Calculated properties

Compound, Symmetry, Case, experiment, Theory, Remark, Result
GaSe, P-6m2, "sheet, 4 layers", "bulk GaSe (2H epsilon layered hexagonal, P-6m2): smallest direct gap 2.02 eV (300 K, optical absorption)", GLLB-SC, -, calculated smallest direct gap 1.927 eV
ordered Sn₀.₅Ge₀.₅O₂, Pmn2₁, "neutral O vacancy (next to 3 Sn), vs. pure elements, 24 atoms/cell", -, PBE, doubtful: it includes the strain energy of another functional's geometry, formation energy 3.33 eV
Hf₂PtCu, -, "slab model of the (110) surface, approximately 9 Å thick", -, r2SCAN, -, work function 4.06 eV
TiNiSi, F-43m, "Pt substituting for Ni, 1 in 8", -, PBEsol, -, lattice constant a 5.562 Å; mean distance from the doped site to its 8 nearest neighbours 2.485 Å; change in volume per atom 2.480 %
In₄SnPb₃, I-42m, -, -, optB88-vdW, doubtful: it includes the strain energy of another functional's geometry, energy of mixing from InSn and InPb in the I-4m2 structure -5.962 meV/atom
cubic rubidium hexaiodoplatinate, -, -, band gap 1.33 eV (powder), LDA, -, calculated band gap 0.00 eV
NaCuHgI₄, P222, -, -, PBE, -, volume 41.5 Å³ per atom
A-type lanthana, -, "Y replacing La, 1 out of 12", -, PBEsol, -, substitution energy -0.22 eV
ordered YSc₁.₅In₀.₅N₃, Pm, "neutral Sc vacancy (site 3 of 3), vs. pure elements, 36 atoms/cell", -, PBE, -, formation energy 8.93 eV
YAlO₃ (yttrium orthoaluminate), R-3c, "(11-20) facet, 10.6 Å thick film", -, PBE, -, calculated smallest direct gap 4.022 eV
HfAl₂Ru₃, P-3m1, -, -, PBEsol, -, bulk modulus 217 GPa
CdHg3SeTe3, Cm, -, -, SCAN, doubtful: it includes the strain energy of another functional's geometry, energy of mixing from Cd4SeTe3 and Hg4SeTe3 in the Cm structure -8.632 meV/atom
YInGeSiO7, P1, -, -, PBE, -, formation energy -2.43 eV per atom
GaBN₂, P3m1, "(11-20) facet, 4.3 Å thick film", -, r²SCAN+rVV10, -, electron affinity 3.55 eV
Al2Cu, C2/m, "(100) surface, 6.7 Å film", "bulk Al2Cu (Al2Cu type, I4/mcm): band gap 0 eV (a metal, no gap)", PBEsol+D3, -, calculated band gap 0.00 eV
marcasite-type ruthenium diantimonide, Pnnm, -, "formation enthalpy -50.39 kJ/mol (powder, high-temperature direct synthesis calorimetry)", PBEsol, -, formation energy -0.26 eV per atom
Cu₇Ni, Fm-3m, "neutral Ni vacancy, 32-atom simulation cell", -, vdW-DF-cx, -, density of states within about 0.4 eV of the Fermi level 0.376 states/eV per atom
MoPtS3Se, Pm, "sheet, 2 layers", -, optB88-vdW, doubtful, electron affinity 5.57 eV
B1 lead selenide, -, "(001) facet, 9.3 Å thick film", -, r2SCAN, -, ionization potential 4.63 eV
normal spinel magnesium orthostannate, Fd-3m, -, -, PBEsol, -, volume 11.3 Å³ per atom
o-hafnia, Pca2₁, "(100) facet, 10.5 Å thick film", -, PBE, -, mean distance to the nearest neighbour 2.018 Å; distance between the film's outermost nuclei 10.28 Å; shortest distance between two atoms 1.973 Å
tetragonal diplatinum silicide, -, "neutral Pt-on-Si antisite, Si-rich limit, 24-atom supercell", -, PET-OMat-S (machine-learned potential), -, formation energy 4.18 eV
ordered Ge₀.₅SiSn₀.₅C, P3m1, "neutral Ge vacancy (site 2 of 2), vs. pure elements, 48 atoms/cell", -, rev-vdW-DF2, doubtful: it includes the strain energy of another functional's geometry, formation energy -1.68 eV
ScNbC2, R-3m, under +1% of biaxial strain in the (0001) plane ({111} on the underlying cubic axes), -, PBEsol, -, lattice constant a 3.207 Å; lattice constant c 15.65 Å
GeSiO3, R-3, "sheet, 1 layer", -, HSE06@PBE, -, calculated band gap 5.50 eV
MgAg, R-3m, -, "MgAg (Pm-3m): formation enthalpy -9.2 kcal/mol, or -0.199 eV/atom (298 K)", PBEsol, -, formation energy -0.12 eV per atom
Sc₃B₅As₇P, Pm, -, -, r2SCAN, doubtful: it includes the strain energy of another functional's geometry, formation energy -0.29 eV per atom
Mg₂PtSi, P6₃/mmc, "(10-10) facet, 7.4 Å thick film", -, LDA, -, mean distance to the nearest neighbour 2.520 Å; distance between the film's outermost nuclei 5.930 Å; shortest distance between two atoms 2.285 Å
Mg₂AsI, P3m1, "neutral Mg vacancy (4-fold site), -0.75% biaxial epitaxial strain on (0001) (ordered-phase indexing), 36-atom simulation cell", -, r2SCAN, "doubtful: the moment doesn't fit the electron count, so bands are partly filled on this k-mesh", net spin moment of the cell 1 μB; largest spin moment on one atom 0.384 μB
B₂CS, R3m, "neutral S-on-C antisite, vs. pure elements, 28 atoms/cell", -, PBEsol, -, formation energy 1.31 eV
TiGe₂ (titanium digermanide), Immm, "(010) facet, 8.8 Å thick film", -, PBEsol, doubtful, density of states within about 0.2 eV of the Fermi level 0.464 states/eV per atom
Mg6SiSnGe, Imm2, "(100) surface, 6.9 Å film", -, PBEsol, doubtful: it includes the strain energy of another functional's geometry, surface energy 0.82 J/m²